Formula; Space group; System; expt.; Functional; Result
MoSeS; P-3m1; -; -; PBE+D3(BJ); "lattice parameter a 3.209 Å; c 24.79 Å"
ordered GeS0.5Se0.5; Cm; neutral S-on-Se antisite (SSe), cell size N_atoms = 36; undoped GeS0.5Se0.5 (alloy, Pnma): band gap = 1.28 eV (optical absorption); PBEsol; "calculated largest Eg near the Fermi energy 0.264 eV; calculated occupied-unoccupied gap 0.264 eV"
Ga3Al3N5P; P3m1; neutral P-on-N antisite (PN) (site 1 of 5), cell size N_atoms = 36; -; r2SCAN; "average displacement of first-nearest-neighbor atoms away from the defect site 0.317 Å; largest displacement magnitude among host-lattice atoms 0.501 Å"
HfO2; Pbca; (001) surface, 5.1 Å film; -; r2SCAN; γ_surf 1.8 J/m²